Simulation summary

Calculations on MgCs2Br2Cl2 (space group I4/mmm) with r²SCAN yield a mean atomic volume of 33.7 Å³ per atom.

With vdW-DF-C09, we obtain for Mo2SeTe3 (space group C2/m) a mean atomic volume of 24.1 Å³ per atom.

Calculations on TiZrO4 (space group Pmma) with MACE-MPA-0 (machine-learned potential) yield a mean atomic volume of 12.1 Å³ per atom.

Calculations on NbTaK2O6 (space group Fm-3m) with r²SCAN yield a mean atomic volume of 12.8 Å³ per atom.

Calculations on Al3Sc2Ge2 (space group C2/m) with SevenNet-0 (machine-learned potential) yield a mean atomic volume of 18.1 Å³ per atom.

With PBEsol, we obtain for La3AuGa3Ge2 (space group P-62m) a mean atomic volume of 22.4 Å³ per atom.

Calculations on AlZnMg6 (space group Cmmm) with PET-OMat-S (machine-learned potential) yield a mean atomic volume of 20.6 Å³ per atom.

With PBEsol, we obtain for PdRhLaSi2 (space group I-4m2) a mean atomic volume of 17.3 Å³ per atom.

With r²SCAN, we obtain for Au5Zn4Ge (space group P4/mmm) a mean atomic volume of 16.2 Å³ per atom.

Calculations on AuScBaTe3 (space group Cmcm) with PBEsol yield a mean atomic volume of 29.1 Å³ per atom.

With r²SCAN, we obtain for Pt3Co (space group Pmmm) a mean atomic volume of 14.4 Å³ per atom. When Pt3Co (Pm-3m) is measured, the volume is 14.06 Å³/atom (diffraction).

Calculations on chalcopyrite GaCuSe2 with PBEsol yield a mean atomic volume of 21.7 Å³ per atom. In the lab, GaCuSe2 (I-42d) shows a volume of 21.76 Å³/atom (293 K, diffraction).

Calculations on CuZr3N (space group Cmcm) with r²SCAN yield a mean atomic volume of 16.6 Å³ per atom.

Calculations on Sc8C2TeSeS2 (space group C2/m) with MACE-MPA-0 (machine-learned potential) yield a mean atomic volume of 21.0 Å³ per atom.

With r2SCAN+D3(BJ), we obtain for Sb2Ga2STe5 (space group Cm) a mean atomic volume of 28.9 Å³ per atom.

Calculations on Cr3HfC2N2 (space group P-1) with HSEsol yield a mean atomic volume of 8.9 Å³ per atom.

Calculations on MnCuFeGe3 (space group Imma) with PET-OMat-S (machine-learned potential) yield a mean atomic volume of 14.9 Å³ per atom.

Calculations on La2Lu2Co2Sn5 (space group Cm) with PET-OMat-S (machine-learned potential) yield a mean atomic volume of 24.5 Å³ per atom.

With MEAM (force field), we obtain for PdCo (space group P-6m2) a mean atomic volume of 13.1 Å³ per atom.

Calculations on In3Pd4Mg2 (space group P-3m1) with PBEsol yield a mean atomic volume of 17.2 Å³ per atom.

Calculations on Cu5Ni4Co (space group C2/m) with PET-OMat-S (machine-learned potential) yield a mean atomic volume of 11.2 Å³ per atom.

Calculations on CaBa2B2Se3S3 (space group P1) with PBEsol yield a mean atomic volume of 24.9 Å³ per atom.

Calculations on GeO2 (space group Ibam) with PBEsol yield a mean atomic volume of 15.0 Å³ per atom. Experimentally, GeO2 (P42/mnm) has a volume of 9.23 Å³/atom (diffraction).

Calculations on Pt3Al (space group Pm-3m) with PBEsol yield a mean atomic volume of 14.5 Å³ per atom.